| compound | symmetry | case | theory | remark | result | lab value |
|---|---|---|---|---|---|---|
| W$_5$Re$_3$ intermetallic | P$\bar{4}$m2 | - | r2SCAN meta-GGA | - | ΔE vs. competing phases 48 meV/atom; N(E$_F$) 0.85 per eV per atom | - |
| ilmenite-type SnTiO$_3$ | - | - | HSE06 hybrid DFT | - | valence-band N$_v$*K* at the HSE06 level 1.0; smallest eigenvalue of the HSE06 hole effective mass tensor 0.49 m0; m$_h$* in the heaviest direction (HSE06) 0.51 m0; smallest HSE06-calculated vertical energy distance from the hole band to the next band near the VB edge 2.65 eV; assured HSE06 complexity factor for holes 1.0; assured DOS mass m$_d$* for holes from HSE06 0.48 m0 | - |
| MoB$_2$S$_4$ | P6$_3$/mmc | - | HSE06 hybrid DFT | - | calculated E$_{gap}$ 1.89 eV | - |
| Cu3ZnTe4 | I-42m | - | r2SCAN+rVV10 | - | shear modulus 9 GPa; Young's modulus 27 GPa | - |
| PbNb$_2$O$_6$ (lead niobate) | Pbcn | - | HSE06 hybrid DFT | - | calculated minimum vertical gap between the valence and conduction bands 4.37 eV; calculated E$_g$^SOC 4.25 eV; mass density 6.58 g/cm³; ΔE vs. competing phases 11 meV/atom | PbNb2O6 (phase not stated): density 6.6 g/cm³ (298 K) |
| MgPtBi intermetallic | F$\bar{4}$3m | - | r2SCAN+rVV10 | - | atomic volume 22.2 Å3/atom | - |
| KAl2SnBi3 | R3m | - | r2SCAN meta-GGA | - | shear modulus 17 GPa; Young's modulus 43 GPa | - |
| niobium vanadium oxide (Nb$_4$VO$_5$) | P4mm | - | r2SCAN+U | - | atomic volume 12.2 Å3/atom | - |
| K2CuAl3Te6 | C2/c | - | r2SCAN meta-GGA | - | atomic volume 33.1 Å3/atom | - |
| Nb3As2Te2 | R-3m | - | optB86b-vdW | - | calculated E$_{gap}$ 0.00 eV | - |
| potassium indium antimonide (KInSb$_4$) | C2 | (10$\bar{1}$) surface | r2SCAN+rVV10 | - | γ$_{surf}$ 0.45 J m⁻² | - |
| Ga$_2$ZnGeN$_4$ | Pmn2$_1$ | - | HSE06 hybrid DFT | - | calculated minimum vertical gap between the valence and conduction bands 3.23 eV; calculated E$_g$^SOC 3.23 eV | Ga2ZnGeN4 (alloy, P63mc): band gap 3.02 eV |
| potassium sodium nickel oxide (KNaNi$_2$O$_4$) | C2/m | - | Boltzmann equation in r2SCAN+U | without scattering by spins | lattice thermal conductivity anisotropy κ$_{max}$/κ$_{min}$ at 300 K (r2SCAN+U, BTE) 4.30; minimum over directions of the lattice thermal conductivity κ$_l$ at 300 K from Boltzmann transport using r2SCAN with a Hubbard U correction 5.38 W/mK; average lattice thermal conductivity at 300 K (r2SCAN+U) 12.32 W/mK | - |
| potassium tin telluride (K$_2$SnTe$_5$) | I4/mcm | - | r2SCAN meta-GGA | - | E$_f$ -0.65 eV per atom | - |
| FeSbO$_3$ | Cm | - | r2SCAN+U | - | largest atomic magnetic moment 3.80 μ_B; μ_0M_s 0.00 T; lowest energy among non-FM spin configurations, referenced to FM -144 meV per magnetic atom | - |
| BaBOF$_3$ | P2$_1$/c | - | HSE06 hybrid DFT | - | strongest IR peak position in HSE06 1107 cm-1; maximum IR mode intensity calculated with HSE06 805 km/mol per formula unit; total IR intensity per unit volume (HSE06) 36.76 km/mol per Å³; strongest IR line intensity normalized to the sum of all IR intensities, calculated with HSE06 27 %; highest Γ-point phonon frequency without LO–TO splitting (HSE06) 1260 cm-1 | - |
| Pt$_3$AgIn$_6$ intermetallic | P$\bar{3}$m1 | - | GGA-PBEsol | - | E$_f$ -0.39 eV per atom | - |
| CdNa$_2$GeO$_4$ | Pmn2$_1$ | - | HSE06 hybrid DFT | - | calculated E$_{gap}$ 3.74 eV | - |
| titanium niobium oxide (Ti$_2$Nb$_2$O$_9$) | Cmcm | - | r2SCAN meta-GGA | - | calculated E$_{gap}$ 2.85 eV | - |
| TlIn5P6 | P31m | bands: hse06, direction: fastest, kelvin: 300, field: 100, length: 50 | ensemble Monte Carlo (on r2SCAN's valleys corrected by HSE06) | - | electron v$_d$,max 2.56 10⁷ cm/s; field E at which electron v$_d$ reaches 90% of v$_{max}$ 7.3 kV/cm; electron peak-velocity field 10 kV/cm; electron velocity roll-off from the peak field E$_p$ to 2E_p 36 %; v$_{drift}$ (electrons, F = 100 kV/cm) 0.71 10⁷ cm/s; average electron energy at 100 kV/cm 0.778 eV | - |
| rhenium iridium boride (Re$_6$IrB$_3$) | P6$_3$mc | (10$\bar{1}$0) surface | r2SCAN meta-GGA | - | workfunction 4.64 eV | - |
| lithium mercury tin telluride (Li2HgSnTe4) | I-42m | temperature: 600, bands: hse06, carriers: electrons, doping: 19 | strained cells' stresses (r2SCAN+rVV10) | - | longitudinal elastic stiffness given to AMSET 43 GPa | - |
| La$_4$O$_3$N | Pm$\bar{3}$m | (210) surface | r2SCAN meta-GGA | - | γ$_{surf}$ 1.17 J m⁻² | - |
| IrRh$_2$Fe$_2$LiO$_8$ | P4$_3$2$_1$2 | (110) surface | r2SCAN+U | - | γ$_{surf}$ 1.46 J m⁻² | - |
| CaCrP2O7 | Cc | - | r2SCAN+U | the magnetic order is undecided | largest atomic magnetic moment 3.14 μ_B; μ_0M_s 0.34 T; lowest energy among non-FM spin configurations, referenced to FM 0.0 meV per magnetic atom | - |
| calcium lanthanum rhodium oxide (CaLa$_3$Rh$_4$O$_{14}$) | Pmna | (100) surface | r2SCAN meta-GGA | - | workfunction 4.56 eV | - |
| Ta$_5$Ru$_3$ intermetallic | R$\bar{3}$m | - | r2SCAN meta-GGA | - | shear modulus 114 GPa; Young's modulus 299 GPa | - |
| chalcopyrite silver gallium ditelluride | - | - | r2SCAN+rVV10 | - | mass density 5.96 g/cm³; ΔE vs. competing phases -25 meV/atom; cohesive energy 3.10 eV per atom | density 6.05 g/cm³ (chalcopyrite, X-ray), cohesive energy 2.81 eV per atom (mass spectrometry) |
| hematite (iron sesquioxide) | - | - | r2SCAN meta-GGA | - | E$_f$ -1.69 eV per atom | formation enthalpy -826.9 kJ/mol (hematite (corundum type), powder, bomb calorimetry) |
| Bi$_4$Ti$_3$O$_{12}$ (BIT) | I$\bar{4}$3d | - | r2SCAN meta-GGA | - | magnetic moment 0.00 μ_B/atom | - |
| cesium rubidium lead germanide (Cs$_3$RbPb$_2$Ge$_2$) | C2 | - | G0W0 with spin-orbit coupling | - | calculated E$_{gap}$ 1.49 eV | - |
| MgHgAs8 | C2221 | - | HSE06 hybrid DFT | - | calculated minimum vertical gap between the valence and conduction bands 0.32 eV | - |